Simulation summary

At the r2SCAN+D4 level, lutetium nickel borocarbide [I4/mmm, No. 139] shows a vL of 6.07 km/s, a transverse sound velocity of 3.13 km/s and a Debye characteristic temperature of 472 K. In experiments on it, the Debye temperature is 360 K (calorimetric, specific heat).
According to vdW-DF-cx, C15 Cr2Zr [Fd-3m, No. 227] has a formation enthalpy of -0.04 eV per atom.
According to BEEF-vdW, Reuss's bound, as under hydrostatic pressure, TmPO4 [I41/amd] has a bulk modulus K of 135 GPa. As measured, it has a bulk modulus of 135 GPa (zircon, high-pressure powder XRD).
At the vdW-DF-cx level, BiCsGeS4 [P2_1/c, No. 14] shows a V/N of 27.9 Å^3/atom. As measured, it has a volume of 28.72 Å³/atom (153 K, diffraction).
At the GGA-PBE level, fluorite-type cobalt disilicide [Fm-3m, No. 225] shows a V/N of 12.8 Å^3/atom. In the lab, it shows a volume of 12.87 Å³/atom (diffraction).
According to HSEsol, Cr5Ge3 [I4/mcm, No. 140] (remark: in its own antiferromagnetic order) has a magnetic moment of 0.00 μB per atom.
According to optB88-vdW, monoclinic cupric oxide (remark: the same as without the splitting, since it is a metal in optB88-vdW) has a highest Γ-point phonon frequency including LO-TO splitting of 521 cm-1.
At the LDA+U level, B1 samarium monotelluride (4f electrons treated as valence) shows a bulk modulus K of 40 GPa. Experiment gives SmTe (Fm-3m) a bulk modulus of 40 GPa.
According to r2SCAN+D4, zero-dimensional perovskite Cs4PbBr6 [R-3c] (remark: without LO-TO splitting) has an ω_max(Γ) of 123 cm-1. In experiments on Cs4PbBr6 (R-3c), the highest zone-centre phonon is 126 cm⁻¹ (film, Raman spectroscopy).
According to MS2, CdCl2-type nickel chloride has a spin magnetic moment of Ni of 1.61 μ_B. Measurements on it find an ordered moment of 2.11 μB (CdCl2 type, for Ni).
At the GGA-PBE level, TbMnO3 [Pnma] (remark: 4f moments left out) shows a spin magnetic moment of Mn of 3.02 μ_B. As measured, it has an ordered moment of 3.95 μB (for Mn, the largest moment in an elliptical cycloid, at 12 K, by neutron diffraction, on a powder).
At the revTPSS level, Zr5Ge3 [P63/mcm] shows a magnetic moment of 0.00 μB per atom.
According to PBE+D3, chalcopyrite ZnGeAs2 [I-42d] has an isotropic shear modulus of 39.2 GPa, a polycrystalline elastic modulus E of 98.4 GPa, a Poisson coefficient ν in the isotropic approximation of 0.255, a C11 of 102 GPa, a C12 of 49.2 GPa and a C13 of 49.5 GPa.
According to RPBE, Sn2RbBr5 [I4/mcm, No. 140] has a lattice parameter along the a axis of 9.048 Å and a lattice parameter c of 16.201 Å. Experiment gives it a = 8.433, c = 14.735 Å (tetragonal, (NH4)Pb2Br5 type, 295 K, neutron powder diffraction).
At the GGA-PBE level, cubic cobalt diselenide shows a spin magnetic moment of Co of 0.82 μ_B.
According to SCAN, lithium metasilicate [Cmc2_1, No. 36] has a V/N of 9.7 Å^3/atom. In experiments on it, the volume is 9.83 Å³/atom (298 K, diffraction).